Computed values

With PBE+U, we obtain for BaVP2O8 (C2/c) a cell length a of 17.16 Å, a b lattice parameter of 5.245 Å, a c of 8.294 Å and a conventional-cell β of 114.4 deg.

With PBEsol, we obtain for CdZn2SSe2 (P3m1) a cell length a of 4.025 Å, a c of 9.882 Å, a D_calc of 5.189 g cm⁻³, an average nearest-neighbor distance of 2.408 Å, a shortest S nearest-neighbour distance of 2.311 Å and a largest S–ligand distance in the first coordination shell of 2.499 Å.

With PBE, we obtain for dysprosium iron gallium sulfide (Dy3FeGaS7) (P63) a cell length a of 9.470 Å and a c of 6.210 Å. As measured, it has a = 9.613, c = 6.087 Å (powder XRD).

Calculations on calcium copper vanadium oxide (CaCuV4O12) (P-1) (biaxial ε∥ = -0.75%, (001) plane) with PBE yield a cell length a of 5.385 Å, a b lattice parameter of 6.957 Å, a c of 7.267 Å, a D_calc of 3.343 g cm⁻³, an average nearest-neighbor distance of 1.762 Å and a shortest O nearest-neighbour distance of 1.634 Å.

Calculations on silicon dioxide (SiO2) (P41212) (at p = 4 GPa) with PBEsol yield a cell length a of 4.740 Å, a c of 6.431 Å and a D_calc of 2.762 g cm⁻³. In experiments on SiO2 (P41212) at ambient pressure, a = 4.957, c = 6.89 Å (10 K, diffraction). In experiments on SiO2 (hexagonal quartz-like) at ambient pressure, the density is 2.65 g/cm³.

With r²SCAN, we obtain for AgCuPdSn intermetallic (R3m) (at p = 3 GPa) a cell length a of 4.476 Å, a c of 22.03 Å, a D_calc of 10.33 g cm⁻³, an average nearest-neighbor distance of 2.647 Å, a shortest Ag nearest-neighbour distance of 2.594 Å and a largest Ag–ligand distance in the first coordination shell of 3.370 Å.

Calculations on lead scandium bismuth oxide (Pb2ScBiO6) (P4/mmm) (at p = 6 GPa) with PBE yield a cell length a of 4.141 Å, a c of 8.226 Å, a D_calc of 8.996 g cm⁻³, an average nearest-neighbor distance of 2.195 Å, a shortest Bi nearest-neighbour distance of 2.048 Å and a largest Bi–ligand distance in the first coordination shell of 2.071 Å.

With LDA, we obtain for chromium manganese vanadium oxide (CrMnV2O8) (C2/m) (biaxial ε∥ = -1%, (001) plane) a cell length a of 7.982 Å, a b lattice parameter of 5.452 Å, a c of 6.028 Å, a D_calc of 4.265 g cm⁻³, an average nearest-neighbor distance of 1.733 Å and a shortest Cr nearest-neighbour distance of 1.881 Å.

With r²SCAN, we obtain for MoV3O8 (C2/m) a cell length a of 9.227 Å, a b lattice parameter of 5.780 Å, a c of 4.610 Å, a D_calc of 5.090 g cm⁻³, an average nearest-neighbor distance of 1.936 Å and a conventional-cell β of 90.71 deg.

With PBE, we obtain for ZrSi3O8 (P-4m2) (at 12 GPa) a cell length a of 3.566 Å, a c of 9.157 Å, a D_calc of 4.328 g cm⁻³, an average nearest-neighbor distance of 1.772 Å and an average nearest-neighbor distance at the 6-coordinate Si site of 1.788 Å.

Calculations on zirconium vanadium oxide (ZrVO4) (Pmc21) (spin polarisation off) with PBEsol yield a cell length a of 3.854 Å, a b lattice parameter of 9.086 Å, a c of 5.864 Å, a D_calc of 3.334 g cm⁻³ and an average nearest-neighbor distance of 1.864 Å.

With rev-vdW-DF2, we obtain for CdTeMoO6 (P-421m) (biaxial ε∥ = -3%, (001) plane) a cell length a of 5.142 Å, a c of 9.266 Å, a D_calc of 5.856 g cm⁻³, an average nearest-neighbor distance of 1.877 Å, a shortest Mo nearest-neighbour distance of 1.732 Å and a largest Mo–ligand distance in the first coordination shell of 1.850 Å. When unstrained CdTeMoO6 (tetragonal, P-421m) is measured, the density is 5.682 g/cm³ (X-ray density). When unstrained CdTeMoO6 (P-421m) is measured, a = 5.284, c = 9.059 Å (powder X-ray diffraction).